{"formula": "Sn3SiO8", "sg": "Immm, #71", "xc": "LDA", "ΔEf [eV per atom]": -2.21}
{"formula": "L21 TiNi2Sn", "xc": "r²SCAN", "ΔEf [eV per atom]": -0.44, "observed": "formation enthalpy -187 kJ/mol (298 K, direct reaction calorimetry)"}
{"formula": "TlCu2Se2", "sg": "I4/mmm, #139", "xc": "PET-OMAD-S (machine-learned potential)", "ΔEf [eV per atom]": -0.24, "observed": "formation enthalpy -118.6 kJ/mol (298 K, EMF of cells with a Cu+ solid electrolyte)"}
{"formula": "Cu3AlRh2O6", "sg": "C2/m, #12", "xc": "PBEsol", "ΔEf [eV per atom]": -1.18}
{"formula": "half-Heusler LiZnN", "xc": "r2SCAN+D3(BJ)", "ΔEf [eV per atom]": -0.42, "observed": "formation enthalpy -137 kJ/mol (powder, high-temperature oxide melt drop solution calorimetry)"}
{"formula": "Nb6InSn", "sg": "Pm-3, #200", "xc": "PET-OMAD-S (machine-learned potential)", "ΔEf [eV per atom]": -0.11}
{"formula": "AlInN2", "sg": "R-3m, #166", "xc": "vdW-DF2", "ΔEf [eV per atom]": -0.41}
{"formula": "Ni3SnIn2", "sg": "P-6m2, #187", "xc": "PBE", "remark": "doubtful: it includes the strain energy of another functional's geometry", "ΔEf [eV per atom]": -0.15}
{"formula": "LaSnPb2", "sg": "P4/mmm, #123", "xc": "WC", "ΔEf [eV per atom]": -0.52}
{"formula": "2H-ZnSe", "xc": "LDA", "ΔEf [eV per atom]": -0.57, "observed": "ZnSe (F-43m): formation enthalpy -163 kJ/mol (298 K)"}
{"formula": "Mg3TiB8", "sg": "P6/mmm, #191", "xc": "LDA", "remark": "doubtful: it includes the strain energy of another functional's geometry", "ΔEf [eV per atom]": -0.26}
{"formula": "HgMg2S3", "sg": "P3m1", "xc": "PBEsol", "ΔEf [eV per atom]": -0.99}
{"formula": "InPS4", "sg": "I-4, #82", "xc": "r²SCAN", "remark": "doubtful: it includes the strain energy of another functional's geometry", "ΔEf [eV per atom]": -0.51}
{"formula": "HfMoVC2", "sg": "R3m, #160", "xc": "PBEsol", "ΔEf [eV per atom]": -0.51}
{"formula": "NaAlGa", "sg": "P4/nmm, #129", "xc": "PBE", "remark": "doubtful: it includes the strain energy of another functional's geometry", "ΔEf [eV per atom]": -0.08}
{"formula": "WRu2Ag", "sg": "Fm-3m, #225", "xc": "WC", "remark": "doubtful: it includes the strain energy of another functional's geometry", "ΔEf [eV per atom]": 0.37}
{"formula": "ZrSc2B6", "sg": "R-3m, #166", "xc": "LDA", "ΔEf [eV per atom]": -0.98}
{"formula": "IrO2", "sg": "P42/mnm", "xc": "PBE", "ΔEf [eV per atom]": -0.80, "observed": "formation enthalpy -242 kJ/mol"}
{"formula": "AlB2-type ZrB2", "sg": "P6/mmm", "xc": "LDA", "remark": "doubtful: it includes the strain energy of another functional's geometry", "ΔEf [eV per atom]": -1.15, "observed": "formation enthalpy -326.6 kJ/mol (AlB2 type (C32))"}
{"formula": "CuAl4", "sg": "I4/mmm, #139", "xc": "PET-OMAD-S (machine-learned potential)", "ΔEf [eV per atom]": -0.07}
{"formula": "PtCu2Al", "sg": "Fm-3m", "xc": "PET-OMAD-S (machine-learned potential)", "ΔEf [eV per atom]": -0.37}
{"formula": "B4PN3", "sg": "P-43m, #215", "xc": "PBEsol", "ΔEf [eV per atom]": -0.66}
{"formula": "HfWN2", "sg": "P-6m2", "xc": "PET-OMat-S (machine-learned potential)", "ΔEf [eV per atom]": -0.93}
{"formula": "ScInGaN3", "sg": "P3m1, #156", "xc": "BLYP", "ΔEf [eV per atom]": -0.61}
{"formula": "Heusler TiPd2Al", "xc": "LDA", "ΔEf [eV per atom]": -0.79}
{"formula": "CaBGeH", "sg": "P3m1, #156", "xc": "PBEsol", "ΔEf [eV per atom]": -0.36}
{"formula": "HfTiC", "sg": "R3m, #160", "xc": "PBEsol", "ΔEf [eV per atom]": -0.69}
{"formula": "Sc4SeN3", "sg": "Pm-3m, #221", "xc": "PBEsol", "ΔEf [eV per atom]": -1.57}
{"formula": "Mo2NbCN2", "sg": "P3m1, #156", "xc": "optB86b-vdW", "ΔEf [eV per atom]": -0.67}
{"formula": "B2 WMo", "sg": "Pm-3m, #221", "xc": "PET-OMAD-S (machine-learned potential)", "ΔEf [eV per atom]": -0.01}
{"formula": "Mo2RhAl5", "sg": "P4/mmm", "xc": "PET-OMat-S (machine-learned potential)", "ΔEf [eV per atom]": -0.25}
{"formula": "NaCdSi", "sg": "P4/nmm, #129", "xc": "LDA", "ΔEf [eV per atom]": 0.08}